DFT results

formula, symmetry, case, method, remark, result, lab value
C4H10N2O2, Pnma, "(100)-plane biaxial strain: +1.6%, cell clamped out of plane", HSE06+D3, -, theoretical band gap 6.12 eV, -
δ′-Ti2N, I41/amd, -, PET-MAD-S 1.6 (machine-learned potential), -, volume 12.6 Å³/atom, volume 12.58 Å³/atom (diffraction)
TiGe, P213, -, PET-OMat-S (machine-learned potential), -, volume 16.5 Å³/atom, -
Hf2Nb2WC5, R3m, ε_biax = -0.8% in the (0001) plane, r2SCAN+SOC, -, density of states within about 0.2 eV of the Fermi level 0.256 states/eV per atom, -
Nb3MoSe2Te6, P3m1, -, r2SCAN+rVV10, -, volume 25.6 Å³/atom, -
zirconium dodecaboride, Fm-3m, -, r2SCAN-L, -, energy of formation -0.22 eV/atom, -
K4NiPtSe4, Cm, -, r2SCAN meta-GGA, doubtful: it includes the strain energy of another functional's geometry, energy of formation -1.00 eV/atom, -
TaPd6Zn, P4/mmm, at 3 GPa, GGA-PBEsol, -, density of states within about 0.2 eV of the Fermi level 0.422 states/eV per atom, -
Pb2ZnO2Cl2, C2/m, constrained to the Sn2ZnO2Cl2 lattice, DFT-LDA, -, mean electron mass 0.41 m_e, -
HfV2SiC4, P3m1, at 8 GPa, HSE06 hybrid DFT, -, theoretical band gap 0.00 eV, -
PbBeZn2S4, P3m1, constrained to the PbBeZn2Se4 lattice, GGA-PBEsol, doubtful: the gap is so narrow that the bands may be inverted, mean electron mass 1.04 m_e, -
La3Y2LuO9, P3m1, ε_biax = -2.25% in the (10-10) plane, CHGNet 0.3.0 (machine-learned potential), -, volume 15.0 Å³/atom, -
Cs5KBi2, P-6m2, -, r2SCAN meta-GGA, -, lattice constant a 6.578 Å; lattice constant c 12.06 Å; density 4.122 g/cm³; mean distance to the nearest neighbour 3.898 Å, -
Cs4ZnCdSb2H2, Pm, "ε_[001] = -0.5%, uniaxial", HSE06 hybrid DFT, -, longest distance from Cd to its first shell of neighbours 1.871 Å, -
Al4CO4, Cmc21, +0.5% uniaxial strain along [100], r2SCANh, -, theoretical band gap 5.05 eV, -
PN2Cl5, P1, -, r2SCAN+D3(BJ), doubtful, mean electron mass 3.15 m_e, -
CsRbV2N4, F-43m, -, BLYP, -, theoretical band gap 0.52 eV, -
Ga4AlInN6, R3, +1% biaxial strain in the (11-20) plane, GGA-PBEsol, -, "energy relative to the unstrained cell 2.478 meV/atom; mean in-plane stress, positive in tension 3.458 GPa", -
Ag4Ni5, I4/mmm, -, DFT-LDA, doubtful: it includes the strain energy of another functional's geometry, energy of formation 0.15 eV/atom, -
CdIn2SiO6, R3, -, GGA-PBEsol, -, mean electron mass 0.20 m_e, -
Ti2SnN, P63/mmc, ε_biax = -2% in the (0001) plane, PET-MAD-S 1.6 (machine-learned potential), -, "energy relative to the unstrained cell 8.119 meV/atom; mean in-plane stress, positive in tension -4.763 GPa", -
Pd7Pb, Fm-3m, pressurized to 8 GPa, BEEF-vdW, -, theoretical band gap 0.00 eV, -
RaSnH6, R-3, -, HSE06 hybrid DFT, -, elastic constant C33 107.2 GPa; elastic constant C44 8.77 GPa; Poisson's ratio (Hill average) 0.220; longitudinal speed of sound in a polycrystal 3.010 km/s; transverse speed of sound in a polycrystal 1.804 km/s; elastic Debye temperature 249.2 K, -
Y2Pt6B, Fm-3m, -, GGA-PBEsol, without LO-TO splitting, top optical phonon 534 cm-1, -